Simulation summary

[PBEsol] Ta2NbSi6 (C222): formation energy = -0.61 eV/atom
[r2SCAN] Y2CoPtB (P4/mmm), +3% biaxial strain in the (110) plane: density of states within about 0.2 eV of the Fermi level = 0.657 states/eV per atom, energy relative to the unstrained cell = 20.86 meV/atom, mean in-plane stress, positive in tension = 5.931 GPa
[LAK] ZrTiPt2Si2 (P-4m2), -1.5% biaxial strain in the (001) plane: volume = 18.0 Å³/atom
[r²SCAN+SOC] BiIn3Te4 (#139): volume = 31.7 Å³/atom
[r2SCAN] RbCsP2F8 (#5): calculated band gap = 4.90 eV
[HSE06] AlY5N6 (#65): calculated smallest direct gap = 1.488 eV
[r2SCAN] MgLi2Cl4 (#65): lattice constant a = 7.278 Å, lattice constant b = 10.35 Å, lattice constant c = 3.629 Å, density = 2.187 g/cm³, mean distance to the nearest neighbour = 2.515 Å, mean distance from Li to its 6 nearest neighbours = 2.577 Å
[HSE06] Pb5SnTe6 (C2/m) (remark: doubtful: it includes the strain energy of another functional's geometry): formation energy = -0.44 eV/atom
[r2SCAN] GaLiSeS (#24): formation energy = -1.13 eV/atom
[PBEsol] VSiC2 (#31): volume = 10.8 Å³/atom
[HSE06] Ga4TeSe5 (#1): formation energy = -0.64 eV/atom
[PET-OMAD-S+D3(BJ) (machine-learned potential)] CO2 (#62): volume = 15.2 Å³/atom; vs experimental value: CO2 (Pa-3): volume 14.82 Å³/atom (150 K, diffraction)
[OFR2] RuNa2Br6 (#225): formation energy = -0.99 eV/atom
[LDA] InNiCa2 (#123): calculated band gap = 0.00 eV
[r2SCAN] PbTe3 (#123): lowest optical phonon at the zone centre (negative if imaginary) = 33.62 cm⁻¹
[LDA] AlGa2In2P5 (#160): volume = 21.8 Å³/atom
[vdW-DF-C09] Lu3CuO6 (P-1), +3% uniaxial strain along [100], other dimensions held: calculated smallest direct gap = 0.810 eV
[SG4] SrBa (#65) (remark: without LO-TO splitting): highest zone-center phonon frequency = 90 cm-1
[r2SCAN] AlFe2Zr2 (#71), under uniaxial strain of -1.5% in the [100] direction: lowest optical phonon at the zone centre (negative if imaginary) = 132.1 cm⁻¹
[HSE06] BiAuNa2 (#63): calculated smallest direct gap = 0.684 eV
[r2SCAN] Ti3Bi (Pm-3n): formation energy = -0.16 eV/atom
[optB86b-vdW] NiTiLaAs2 (#119): formation energy = -0.96 eV/atom
[r²SCAN+rVV10] PtHfS3Se (#8): formation energy = -1.05 eV/atom
[HSE06] Cd5ZnSSe5 (R3), +1% biaxial strain in the (0001) plane: lattice constant a = 7.460 Å, lattice constant c = 20.68 Å, density = 5.271 g/cm³, mean distance to the nearest neighbour = 2.544 Å, shortest distance from Cd to its first shell of neighbours = 2.548 Å, longest distance from Cd to its first shell of neighbours = 2.680 Å
[HISS] TaAgCl6 (#148), under 1.5 GPa pressure: lowest optical phonon at the zone centre (negative if imaginary) = 46.35 cm⁻¹
[HSE06] Al6TiSc (#123): density of states within about 0.2 eV of the Fermi level = 0.284 states/eV per atom
[HSE06] LiSeSbS (#6), constrained to the LiSeAsS lattice: lowest optical phonon at the zone centre (negative if imaginary) = 97.32 cm⁻¹
[PBEsol] In3Pd2 (#164), under uniaxial strain of +1.2% in the [0001] direction: lowest optical phonon at the zone centre (negative if imaginary) = 91.50 cm⁻¹
[PBEsol] CuPt6Mg (#225): lowest optical phonon at the zone centre (negative if imaginary) = 76.19 cm⁻¹, electron-phonon coupling constant λ = 0.388, electrons' mean free path at 300 K = 8.798 nm
[r2SCAN] Pt6ZnSb (Fm-3m) (remark: without LO-TO splitting): highest zone-center phonon frequency = 194 cm-1
[r²SCAN+rVV10] MgScCo3Ni (R3m): density of states within about 0.4 eV of the Fermi level = 0.744 states/eV per atom, spin polarisation near the Fermi level = -53.73 %, largest spin moment on one atom = 1.616 μB, energy of mixing from MgScNi4 and MgScCo4 in the F-43m structure = 7.751 meV/atom
[PBEsol] SrMnGe (P4/nmm), +2% uniaxial strain along [001], other dimensions held: lowest optical phonon at the zone centre (negative if imaginary) = 80.67 cm⁻¹